| Compound | Symmetry | System | Functional | Remark | Result | lab value |
|---|---|---|---|---|---|---|
| Bi3Se4 | - | Te incorporated on the Se sublattice (6-fold site) in a sheet, sublattice concentration 1/16 | DFT (PBE) | - | electron work function 4.5 eV | - |
| antiperovskite Sr3PbO | - | - | PBE+D3(BJ) | - | bulk modulus K 47 GPa | - |
| wilkmanite (trinickel tetraselenide) | C2/m, No. 12 | - | DFT (PBEsol) | doubtful: it includes the strain energy of another functional's geometry | E_f -0.2 eV/atom | - |
| In5As3Sb2 | Cm | - | DFT-LDA | doubtful: it includes the strain energy of another functional's geometry | E_f -0.1 eV/atom | - |
| monoclinic GaAlO3 | - | - | DFT (PBEsol) | - | lattice constant a 12.12 Å; cell parameter along the b axis 3.000 Å; c-axis length 5.718 Å; crystallographic density Dx 4.756 g/cm³; ⟨dNN⟩ 1.809 Å; interaxial angle β in the conventional cell 103.5 deg | - |
| ordered InSe0.5S0.5 | - | 2D form | DFT (PBEsol) | - | lattice constant a 3.920 Å; cell parameter along the b axis 6.783 Å; vertical distance between the top and bottom atoms 5.424 Å | - |
| ordered In6P3As1.5Sb0.5Bi | P1, No. 1 | - | HSE06 hybrid DFT | doubtful: it includes the strain energy of another functional's geometry | mixing enthalpy with respect to Cm In4P2AsSb and Cm In4P2AsBi 2.228 meV/atom | - |
| ordered Zr0.25Ti0.75Si2 | Cm, No. 8 | neutral Ti vacancy (site 1 of 2), cell size N_atoms = 24 | DFT (PBE) | - | electronic density of states near the Fermi level (within about 0.4 eV) 0.309 states/eV per atom | - |
| GeBiSbTe4 | - | sheet | DFT (PBEsol) | - | lattice constant a 4.219 Å; vertical distance between the top and bottom atoms 11.00 Å | - |
| B20 RuGe | P213 | (001) surface, 9.8 Å film | DFT (PBE) | - | ⟨dNN⟩ 2.479 Å; slab thickness d between the centres of the outermost atoms 8.165 Å; min. internuclear distance 2.457 Å | - |
| ordered Sn0.25Si0.25Ge0.5(100) surface | Pmn2_1, No. 31 | 8.2 Å film with H-terminated surfaces | DFT (PBE) | - | electron affinity (EA) 3.4 eV | - |
| molybdenum diarsenide(100) surface | C2/m, No. 12 | 15.8 Å thin film | r2SCAN meta-GGA | - | surface energy σ 1.2 J/m² | - |
| Mg2PCl | P-6m2, No. 187 | - | DFT (PBEsol) | - | lowest ω_opt(Γ) (< 0 if imaginary) 97.59 1/cm | - |
| Mg3Pt2Al | Fd-3m, No. 227 | - | DFT (PBE) | - | electronic density of states near the Fermi level (within about 0.4 eV) 0.369 states/eV per atom | - |
| ordered Cd0.5Zn0.5S0.5Se0.5(11-20) surface | R3m, No. 160 | 8.1 Å thin film | PBE+D3(BJ) | - | calculated lowest direct band-gap energy E_dir 1.770 eV | Cd0.5Zn0.5S0.5Se0.5 (wurtzite, P63mc): band gap 2.43 eV (film, 300 K, optical transmission) |
| CdMnS2 | Pmn21 | - | DFT (PBE) | - | lattice constant a 4.099 Å; cell parameter along the b axis 7.065 Å; c-axis length 6.641 Å; crystallographic density Dx 3.997 g/cm³; ⟨dNN⟩ 2.454 Å; min. internuclear distance 2.403 Å | - |
| ordered Ga0.8Al0.2As(100) surface | I-4, No. 82 | 18.0 Å thin film | PET-OMat-S+D3(BJ) (machine-learned potential) | - | surface energy σ 1.1 J/m² | - |
| Li2BiNbO6(11-20) surface | R-3, No. 148 | 10.5 Å thin film | BLYP | doubtful: it includes the strain energy of another functional's geometry | surface energy σ 0.7 J/m² | - |
| Cu3TeS3Cl | R3m, No. 160 | neutral Cl vacancy, 32-site supercell, all Δμ = 0 relative to the elemental phases | PET-OMat-S (machine-learned potential) | - | E_form 1.8 eV | - |
| palladium | - | - | r2SCAN meta-GGA | - | polycrystalline shear modulus in the Voigt-Reuss-Hill approximation 37.95 GPa; E_VRH 106.6 GPa; single-crystal elastic constant C11 213.0 GPa; single-crystal elastic constant C12 174.1 GPa; single-crystal elastic constant C44 59.24 GPa; ν_VRH 0.405 | shear modulus 44 GPa (fcc), Young's modulus 117 GPa (99.5% purity), C11 227.1 GPa (cubic, single crystal), C12 176 GPa (cubic, single crystal, 298 K, adiabatic), C44 71.7 GPa (single crystal), Poisson's ratio 0.39 (polycrystal, 295 K) |
| BiInSb2Te6 | Cm, No. 8 | 2D form, number of layers: 1 | PBE+D3(BJ) | doubtful | ionization potential (IP) 5.1 eV | - |
| AlB2-type niobium diboride | P6/mmm, No. 191 | neutral B interstitial, cell size N_atoms = 24 | SCAN | - | electronic density of states near the Fermi level (within about 0.4 eV) 0.284 states/eV per atom | - |
| lanthanum yttriate | P-3m1, No. 164 | - | HSE06@PBE | - | calculated VBM–CBM gap 5.7 eV | - |
| SnMoS4 | Cm, No. 8 | 2D form, 2-layer-thick film | PBE+D3(BJ) | - | electron work function 5.9 eV | - |